Simulation summary

[GW (G₀W₀@HSE06)] H2CdO2 [Cm], Ag_Cd defect, on 1 of 6 sublattice sites (remark: doubtful): calculated width of the largest electronic gap close to EF = 3.374 eV; vs experimental value: H2CdO2 (P-3m1): band gap 4.45 eV (nanostructure, 40 nm, optical absorption)
[r2SCANh] SbBrCl3 [P1], I substituting for Br (site 1 of 2), 1 in 6: calculated width of the largest electronic gap close to EF = 1.971 eV, calculated energy gap between occupied and unoccupied states = 1.929 eV
[PBEsol0+SOC] In8Te3Se4S [Pm], neutral O interstitial, 32-atom cell: calculated width of the largest electronic gap close to EF = 1.648 eV, calculated energy gap between occupied and unoccupied states = 1.648 eV
[r2SCAN+rVV10] chromium selenide bromide (CrSeBr) [P3m1], neutral v_Cr defect, 27-atom host supercell (remark: doubtful): calculated width of the largest electronic gap close to EF = 0.357 eV, calculated energy gap between occupied and unoccupied states = 0.073 eV
[PBEsol] MgZnSeTe [R3m], Bi_Se defect, on 1 of 16 sublattice sites: calculated width of the largest electronic gap close to EF = 1.040 eV, calculated energy gap between occupied and unoccupied states = 0.198 eV
[HSE06] Fr2AsP2 [Fmmm], neutral v_Fr defect (8-fold site), 30-atom host supercell: calculated width of the largest electronic gap close to EF = 0.987 eV, total magnetization of the cell = 1 μB, largest atomic spin magnetic moment = 0.058 μB
[HSE06] In2Al2AsSb3 [P1], neutral Sb_As defect, 32-atom host supercell: calculated width of the largest electronic gap close to EF = 0.962 eV, calculated energy gap between occupied and unoccupied states = 0.962 eV
[HSE06] Na2AgSbCl6 [R3]: calculated width of the largest electronic gap close to EF = 3.369 eV, calculated energy gap between occupied and unoccupied states = 3.369 eV
[SG4] CdZn3Se4 [P-4m2], Sb_Zn defect (site 1 of 2), 16.7% Sb-doped: calculated width of the largest electronic gap close to EF = 0.506 eV, calculated energy gap between occupied and unoccupied states = 0.000 eV; vs experimental value: CdZn3Se4 (alloy, F-43m): band gap 2.46 eV (film, 15 K, photoluminescence)
[r2SCAN+rVV10] zircon scandium orthovanadate, Fe_V defect, 12.5% Fe-doped: calculated width of the largest electronic gap close to EF = 1.192 eV, calculated energy gap between occupied and unoccupied states = 1.192 eV; vs experimental value: undoped ScVO4 (I41/amd): optical gap 3.49 eV (77 K, lowest band of the luminescence excitation spectrum)
[HSE06] pyrite-type magnesium dioxide, Y_Mg defect, on 1 of 16 sublattice sites: calculated width of the largest electronic gap close to EF = 4.655 eV, calculated energy gap between occupied and unoccupied states = 0.000 eV, total magnetization of the cell = 1 μB, largest atomic spin magnetic moment = 0.074 μB; vs experimental value: MgO2 (Pa-3): optical gap 4.41 eV (nanostructure, UV-Vis absorption)
[HSE06+D3(BJ)] Zr2Br5Cl [Amm2]: calculated width of the largest electronic gap close to EF = 1.536 eV, calculated energy gap between occupied and unoccupied states = 0.981 eV
[SCAN+rVV10] NaAcTe2 [R-3m], neutral Ac_i defect, 28-atom host supercell (remark: doubtful: a label or description may not fit the structure that was computed): calculated width of the largest electronic gap close to EF = 1.719 eV
[r2SCANh] HfSn2GeO8 [Cm]: calculated width of the largest electronic gap close to EF = 4.044 eV, calculated energy gap between occupied and unoccupied states = 4.044 eV
[r2SCAN] MgZnSiO4 [Pmc21], neutral v_Mg defect, 28-atom host supercell: calculated width of the largest electronic gap close to EF = 3.958 eV, calculated energy gap between occupied and unoccupied states = 0.000 eV
[r2SCAN+SOC] KInCl3 [R-3]: calculated width of the largest electronic gap close to EF = 2.570 eV, calculated energy gap between occupied and unoccupied states = 2.570 eV
[HSE06] K3NaCu2P2 [Pm]: calculated width of the largest electronic gap close to EF = 1.688 eV, calculated energy gap between occupied and unoccupied states = 1.688 eV
[evGW@r2SCAN] chalcopyrite copper aluminum selenide, Ni_Cu defect, 25% Ni-doped: calculated width of the largest electronic gap close to EF = 0.981 eV, calculated energy gap between occupied and unoccupied states = 0.981 eV; vs experimental value: undoped CuAlSe2 (chalcopyrite, I-42d): band gap 2.7 eV (direct)
[r2SCAN+D3(BJ)] Li2PdBr6 [P-31m], neutral Li_i defect, 27-atom host supercell: calculated width of the largest electronic gap close to EF = 0.812 eV, calculated energy gap between occupied and unoccupied states = 0.000 eV
[revPBE0] Cu2B2S3Se [C2], As_S defect (site 2 of 2), on 1 of 12 sublattice sites (remark: doubtful): calculated width of the largest electronic gap close to EF = 1.604 eV
[PBEsol] BeCdSe2 [I-42d], neutral Li interstitial, 32-atom cell: calculated width of the largest electronic gap close to EF = 1.764 eV, calculated energy gap between occupied and unoccupied states = 0.000 eV
[HSE06] HgZn2Te3 [Cm], Sb_Te defect (site 1 of 6), on 1 of 18 sublattice sites: calculated width of the largest electronic gap close to EF = 1.002 eV, calculated energy gap between occupied and unoccupied states = 0.000 eV
[HSE06] MgZn2WO6 [R3], neutral H_i defect, 40-atom host supercell: calculated width of the largest electronic gap close to EF = 3.043 eV, calculated energy gap between occupied and unoccupied states = 0.942 eV, total magnetization of the cell = 1 μB, largest atomic spin magnetic moment = 0.502 μB
[DD-r2SCANH] YScN2 [Pmm2], P substituting for N (site 7 of 8), 1 in 16: calculated width of the largest electronic gap close to EF = 0.990 eV, calculated energy gap between occupied and unoccupied states = 0.990 eV
[SCAN0] Ta4Pt5Ge5 [P1]: calculated width of the largest electronic gap close to EF = 2.474 eV, calculated energy gap between occupied and unoccupied states = 2.474 eV
[LDA] SnS2 [R-3m], Mn substituting for Sn (site 2 of 2), 1 in 12: calculated width of the largest electronic gap close to EF = 0.361 eV, calculated energy gap between occupied and unoccupied states = 0.361 eV; vs experimental value: SnS2 (P-3m1): band gap 2.21 eV (single crystal, grown by chemical vapor transport)
[HSE06] BeZnTe2 [Pmc21], neutral Zn-on-Te antisite (site 1 of 2), 32-atom cell: calculated width of the largest electronic gap close to EF = 1.037 eV, calculated energy gap between occupied and unoccupied states = 1.037 eV, total magnetization of the cell = 2 μB
[r2SCAN] Cd4HgZnTe6 [Cm]: calculated width of the largest electronic gap close to EF = 0.820 eV, calculated energy gap between occupied and unoccupied states = 0.820 eV
[optB88-vdW] cinnabar-phase cadmium(II) telluride, Pb_Cd defect, on 1 of 12 sublattice sites: calculated width of the largest electronic gap close to EF = 0.406 eV, calculated energy gap between occupied and unoccupied states = 0.406 eV; vs experimental value: undoped CdTe (F-43m): band gap 1.47 eV (direct)
[HSE06] Ba2MgAs2 [Cmc21], Rb_Ba defect (7-fold site), on 1 of 12 sublattice sites (remark: doubtful: the k-mesh, or the interpolation on it, may be too coarse): calculated width of the largest electronic gap close to EF = 1.447 eV
[HSE06] In2Ga6P7As [Cm], neutral v_In defect (next to 4 P), 32-atom host supercell: calculated width of the largest electronic gap close to EF = 1.501 eV, calculated energy gap between occupied and unoccupied states = 0.000 eV
[evGW0@r2SCAN] delafossite silver aluminium oxide [R-3m], Ga_Al defect, on 1 of 7 sublattice sites: calculated width of the largest electronic gap close to EF = 2.920 eV, calculated energy gap between occupied and unoccupied states = 2.920 eV; vs experimental value: undoped AgAlO2 (R-3m): optical gap 3.6 eV (powder, diffuse reflectance)